First-principles data

According to DFT-LDA, fcc gold has an a-axis length of 4.055 Å, a theoretical density of 19.62 g/cc, a nearest-neighbor distance averaged over all atoms of 2.867 Å and an average distance between Au and its 12 nearest neighbours of 2.867 Å. Experimentally, it has a = 4.07 Å (face-centered cubic, 293 K, printed as angstrom, possibly old kX scale) and a density of 19.32 g/cm³ (fcc, 273 K).

At the GGA-PBE level, Cd6TeS3Se2 (Cm) shows an electron effective mass of 0.08 m_e.

At the SCAN level, AlInSc2O6 (No. 8) (remark: doubtful: it includes the strain energy of another functional's geometry) shows a ΔH_mix relative to InScO3 (C2/m) and AlScO3 (C2/m) of 80.94 meV atom⁻¹.

According to GGA-PBE, a (100) film of TiCu (about 8 Å thick, with Co for the outermost Cu) has a nearest-neighbor distance averaged over all atoms of 2.482 Å, an out-of-plane distance between the outermost atoms of 6.215 Å and a distance from a substituted site to the nearest host atom in the film of 2.390 Å.

At the HSE level, a neutral Cd antisite on the Te site (Cd(Te)) in zinc-blende cadmium telluride (32-atom simulation cell) shows a net spin magnetization integrated over the cell of 0.000 μB and a highest spin moment of any atom of 0.000 μB.

According to GGA-PBEsol, Li2BaMgP2O8 (No. 147) has an electron effective mass of 0.48 m_e.

According to HSE06@PBE, gallium phosphide (No. 166) has a theoretical largest Eg near the Fermi energy of 1.375 eV and a theoretical E_LUMO − E_HOMO of 1.375 eV. Experimentally, GaP (F-43m) has a band gap of 2.35 eV.

At the GGA-PBEsol level, the (110) W2Mo3 surface (No. 12) (slab thickness = 12.6 Å) shows a density of electronic states g(E) within roughly 0.2 eV on either side of the Fermi level of 0.797 states/eV per atom.

At the r²SCAN level, the (11-20) Ti2AlC MAX phase surface (No. 194) (slab thickness = 7.7 Å) shows a work function φ of 3.15 eV.

According to PBE+D3(BJ), the (11-20) Sr2Ag2AsPb surface (No. 187) (slab thickness = 7.1 Å) has a work function φ of 3.76 eV.

According to PET-OMat-S (machine-learned potential), NiPdAl4O8 (No. 216) has a cell volume per atom of 10.3 Å³ per atom.

At the DFT-LDA level, the (0001) β-silicon nitride surface (slab thickness = 5.8 Å) shows a valence band maximum below the vacuum level of 6.47 eV.

According to GGA-PBEsol, GaAlN2 (No. 26) has an a-axis length of 3.150 Å, a b lattice parameter of 5.443 Å and a c lattice constant of 5.100 Å.

According to GGA-PBE, the (10-10) YAgSi surface (No. 189) (slab thickness = 6.0 Å) has a work function φ of 2.57 eV.

According to HSE, the (010) In2GaAs2Sb surface (No. 44) (slab thickness = 13.1 Å) has a theoretical band gap of 1.07 eV.

According to revPBE, thallium hexafluorophosphate (No. 166) has a theoretical largest Eg near the Fermi energy of 6.069 eV and a theoretical E_LUMO − E_HOMO of 6.069 eV.

At the GGA-PBEsol level, a substitutional In impurity at the Ge site (In(Ge)) (site 6 of 8) in SiGe2N4 (No. 1) (1-in-8 replacement) shows a net spin magnetization integrated over the cell of 1 μB and a highest spin moment of any atom of 0.068 μB.

At the PET-OMAD-S (machine-learned potential) level, the (100) In5P3Sb2 surface (No. 44) (slab thickness = 4.3 Å) shows a surface energy σ of 0.46 J/m2.

At the GGA-PBEsol level, a neutral In vacancy defect (v(In)) in Ag4In (No. 187) (40-atom simulation cell) (remark: doubtful) shows a density of electronic states g(E) within roughly 0.4 eV on either side of the Fermi level of 0.252 states/eV per atom.

According to GLLB-SC, an isolated sheet of WMoS3Se (No. 8) (2 layers thick) has a theoretical band gap of 1.57 eV.

According to HSE06+D3(BJ), gamma-aluminum hydride has a theoretical direct gap Eg,dir of 4.489 eV. Experiment gives AlH3 (R-3c) an optical gap of 3.72 eV (powder, UV-vis diffuse reflectance absorption edge).

At the SCAN level, GeSiO4 (No. 65) shows a theoretical largest Eg near the Fermi energy of 3.331 eV and a theoretical E_LUMO − E_HOMO of 3.331 eV.

According to PET-OMat-S (machine-learned potential), a substitutional Zn impurity at the In site (Zn(In)) in chalcopyrite copper indium diselenide (1-in-8 replacement) has a ΔE_sub of -0.09 eV.

According to HSE06@PBE, a sheet of InGaS2 (R3m) (2 layers) (remark: doubtful) has an E_vac − E_CBM of 4.51 eV.